Simulation summary

Formula	Space group	Case	measured	Functional	Remark	Result
trigonal WSSe	P-3m1	P-3m1 order with 15% unlike pairs	-	rev-vdW-DF2	-	formation energy from the elements -0.75 eV atom⁻¹
Rb2GeSnIBr5	Pmmm	-	-	PBE+D3(BJ)	doubtful: it includes the strain energy of another functional's geometry	formation energy from the elements -1.40 eV atom⁻¹
monoclinic ordered W0.75Mo0.25SeTe	Cm	-	-	MACE-MPA-0+D3(BJ) (machine-learned potential)	-	compression modulus 57 GPa
monoclinic CdMnSSe	Cm	+1.2% shear strain between [010] and [001]	-	r2SCAN	-	magnetic moment 0.00 μB/atom
Hf6ZrC4N3	R3m	-	-	PET-OMat-S (machine-learned potential)	-	C44 172.6 GPa; Voigt-Reuss-Hill Poisson ratio ν_VRH 0.223; longitudinal sound velocity v_l (polycrystalline) 6.115 km s⁻¹; transverse acoustic velocity v_T in polycrystalline form 3.653 km s⁻¹; Debye temperature (elastic) 522.2 K
Y2InGaO6	P-6m2	at 8 GPa	-	PBEsol	-	cell length a 3.539 Å; c-axis length 11.61 Å; theoretical density 6.046 g/cm^3; mean distance to the closest neighbouring atom 2.029 Å; smallest first-neighbour distance of indium 2.043 Å; longest In bond length in the first coordination shell 2.086 Å
monoclinic LaBa2TaO6	C2/m	on the lattice of LaPb2TaO6	-	HSE06@PBE	-	theoretical VBM–CBM gap 5.18 eV
monoclinic Cu3V2MnO6	C2/m	-	-	r2SCAN	-	maximum local spin moment 4.020 μ_B
rhombohedral BVSi2	R3m	-	-	PBEsol	doubtful: it includes the strain energy of another functional's geometry	formation energy from the elements 0.06 eV atom⁻¹
rhombohedral manganese(II) oxide	R-3m	-	MnO (Fm-3m): volume = 11.02 Å³/atom (diffraction)	rigid-ion Morse (force field)	doubtful	volume per atom 10.9 Å3/atom
tetragonal ordered Hf0.5Ti0.5N	P4/mmm	-	-	PBEsol	-	lowest q = 0 optical phonon frequency ν_opt (minus sign if imaginary) 207.8 cm⁻¹
rhombohedral LiAgCl2	R-3m	-1.6% uniaxial strain along [1-100]	-	optB88-vdW	without LO-TO splitting	ω_max(Γ) 299 cm⁻¹